Simulation summary

r²SCAN run on Cd1 Mg2 Sb6 Sr3 Zn3(10-10) slab (P31m) finished: surface energy σ = 0.5 J/m²
r2SCANh run on Th3P4-type Th₃Sb₄ finished: theoretical direct gap E_g^dir = 0.76 eV, ρ = 9.32 g/cc, E_hull (compound itself excluded from the hull) = -104 meV per atom
r²SCAN run on CdTiO3 (R3c) finished: ρ = 6.12 g/cc, E_hull (compound itself excluded from the hull) = 30 meV per atom, energy of cohesion = 5.37 eV atom⁻¹; vs measured: CdTiO3 (orthorhombic, Pnma): density = 6.5 g/cm³ (298 K)
HSE run on Al10 O16 Zn1 (R3m) finished: BTE-calculated a-axis lattice thermal conductivity κ_L at room temperature at the HSE06 level = 21.66 W m-1 K-1, lattice thermal conductivity κ_b at room temperature from HSE06 BTE calculations = 21.66 W m-1 K-1, component of the lattice thermal conductivity tensor along c at room temperature (DFT-HSE06, BTE) = 21.46 W m-1 K-1, MFP below which phonons contribute 50% of κ_lat at room temperature (HSE06, BTE) = 107.7 nm, average isotopically pure lattice thermal conductivity at room temperature (BTE, HSE06) = 22.15 W m-1 K-1, 4ph share of the total scattering rate of heat-carrying phonons at room temperature (HSE06 phonon BTE) = 2.2 %
HSE run on Lu₂Si₂O₇ (lutetium pyrosilicate) (P4₁2₁2) finished: theoretical band gap E_g = 7.0 eV; vs measured: Lu2Si2O7 (C2/m): optical gap = 7.15 eV (10 K, exciton peak in synchrotron VUV luminescence excitation)
r²SCAN run on KPdF5 (P212121), (100) surface finished: ionization potential (IP) = 7.9 eV
r2SCANh run on Ge3 Hf4 O16 Rb4 (R3m) finished: ε_inf = 2.43, frequency of the lowest Γ-point optical mode = 10 cm^-1, top of the phonon spectrum at Γ with the LO–TO correction applied = 871 cm^-1
r²SCAN run on Na1 Ta1 Te2(10-10) slab (P6₃/mmc) finished: WF = 3.4 eV
r²SCAN run on As2 Ge1 K1 Mn4 (P4/mmm) finished: magnetic moment per atom = 0.0 Bohr magnetons per atom
r²SCAN run on Cu1 Fe2 Pd6(010) slab (Fmmm) finished: surface energy σ = 1.5 J/m²
r2SCAN+rVV10 run on Be4SeS3 (P-43m), (211) surface finished: surface energy σ = 1.2 J/m²
HSE run on Hg1 Te3 Zn2 (Cc) finished: atomic volume = 31 Å³ per atom
r²SCAN run on monoclinic sodium azide finished: theoretical band gap E_g = 4.5 eV
HSE06 with spin-orbit coupling where it matters, at 300 K run on Al1 C4 N1 Si4 (R3m) finished: n-type DOS effective mass m_d* at the HSE06 level = 1.20 m_e
r²SCAN run on Ba1 P2 Pd2 (I4/mmm) finished: magnetic moment per atom = 0.0 Bohr magnetons per atom
Boltzmann equation in r2SCAN run on ordered chalcopyrite zinc tin phosphide finished: ratio of coherence conductivity κ_c to total lattice thermal conductivity κ_L at room temperature (BTE with the r2SCAN functional) = 0.00 %, ratio of κ_L in the most conductive direction to that in the least conductive at room temperature (Boltzmann transport, r²SCAN) = 1.02, lattice thermal conductivity along the least conductive direction at room temperature (BTE, r2SCAN) = 37.85 W m-1 K-1, ⟨Γ/ω⟩ (phonon BTE, r2SCAN, 300 K) = 0.40 %, r2SCAN direction-averaged lattice thermal conductivity κ_L at room temperature = 38.13 W m-1 K-1; vs measured: thermal conductivity = 4.2 W/(m K) (polycrystal, 300 K, flash thermal diffusivity)